When LiSm₂FeO₆ (P2₁/c) is calculated with r²SCAN, the mean atomic volume is 10.9 Å³ per atom.
When Sr₂GaIrO₆ (C2/m) is calculated with r²SCAN, with independent particles, the extinction coefficient κ of the film at a wavelength of 193 nm is 0.94, the 193 nm refractive index (RI) of the film is 2.23 and the thickness for OD 3 at 193 nm is 110 nm.
We ran GGA-PBEsol on ordered Ta₀.₅Nb₀.₅C (R3̄m) and found that its density is 11.26 g/cm^3, its energy above the convex hull of competing phases is 15 meV per atom and its Fermi-level density of states is 0.34 per eV per atom.
When Sc₃CuAl₃Ge₂ (P6̄2m) is calculated with r²SCAN, the bulk elastic modulus is 101 GPa.
We ran DD-r²SCANH with spin-orbit coupling on ordered CdTe₀.₈Se₀.₂ (P3m1) and found that its calculated E_g is 1.19 eV. Experiment gives CdTe0.8Se0.2 (alloy, F-43m) a band gap of 1.43 eV (photoluminescence).
When Ga(NH3)2F3 (C2/m) is calculated with r²SCAN+D4, the density is 2.78 g/cm^3 and the energy above the convex hull of competing phases is -1 meV per atom.
We ran r²SCAN on MgHfB4 (Immm) and found that its r2SCAN resistivity of a square wire of width 8 nm at 300 K is 25.3 micro-ohm cm.
We ran r²SCAN on Bi3Se4 (R-3m) and found that its intermediate principal plasma energy normalized to the largest is 1, its fraction of incident solar radiation absorbed by a flat surface is 48 %, its daylight transmittance at a film thickness of 10 nm is 13 %, its −ε′/ε″ (633 nm) is 0.00, its R(633 nm) is 49 % and its absolute reflectance anisotropy between polarizations at 633 nm is 6 points.